Q: What does HSE give for Mg2Zn3SSe4 (R3m) (-1.6% biaxial strain in the (10-10) plane)?
A: The calculated smallest valence-to-conduction band gap at the same k-point is 2.649 eV, the ΔE vs. the undeformed cell is 3.869 meV atom⁻¹ and the ⟨σ∥⟩ (tension positive) is -1.647 GPa.

Task: estimate the optB88-vdW result for V2O5 (P-1, #2) (+1% uniaxial deformation along [100]).
Answer: calculated smallest valence-to-conduction band gap at the same k-point 1.852 eV
In the lab, unstrained V2O5 (Pmmn) shows a smallest direct gap of 2.3 eV (powder, diffuse reflectance).

Task: estimate the HSE result for PbSiO4 (Cmmm, #65).
Answer: calculated smallest valence-to-conduction band gap at the same k-point 1.683 eV

Task: estimate the GLLB-SC result for Sr2SiS4 (P2_1/m, #11).
Answer: calculated smallest valence-to-conduction band gap at the same k-point 5.496 eV
As measured, it has a band gap of 4.35 eV (monoclinic P21/m, powder, diffuse reflectance).